Calculated properties

r2SCAN+D4 predicts that yttrium scandium carbide (Y2ScC2) (#164) has a computed energy gap of 0.00 eV.

TASK predicts that thorium(IV) phosphide (#220) has a computed energy gap of 0.79 eV. Experimentally, Th3P4 (I-43d) has a band gap of 0.43 eV (Th3P4 type).

r2SCAN predicts that B3O2F5 (#9) has a computed energy gap of 9.28 eV.

HSE06 gives Ga3SiCN3 (#6) a computed energy gap of 3.85 eV.

HSE06 gives actinium protactinium oxide (AcPaO4) (#141) a computed energy gap of 4.24 eV.

HSE06 gives beryllium telluride (#216) a computed energy gap of 2.67 eV. In experiments on it, the band gap is 2.7 eV (zincblende).

HSE06 gives AgCuB2Se4 (P2221) a computed energy gap of 2.42 eV.

r2SCAN+rVV10 gives Ru2Se3S (R-3) a computed energy gap of 0.47 eV.

HSE06 predicts that wurtzite zinc oxide has a computed energy gap of 2.51 eV. When it is measured, the band gap is 3.44 eV.

HSE06 gives magnesium orthovanadate (#64) a computed energy gap of 5.10 eV. Experiment gives it an optical gap of 3.85 eV (fundamental absorption boundary, optical absorption).

HSE06+D3 gives PtGa2Te4 (P-3m1) a computed energy gap of 0.00 eV.

HSE06 predicts that Li2GeSe3 (Cmc21) has a computed energy gap of 1.46 eV.

HSE06 predicts that indium molybdenum sulfide (InMoS3) (#149) has a computed energy gap of 1.27 eV.

an optimally tuned hybrid with spin-orbit coupling gives zinc beryllium telluride (Zn2BeTe3) (#36) a computed energy gap of 2.82 eV.

HSE06+D3 predicts that niobium technetium sulfide (NbTcS4) (#6) has a computed energy gap of 0.94 eV.

r2SCAN+rVV10 predicts that TiMoH2S2 (Pmc21) has a computed energy gap of 0.00 eV.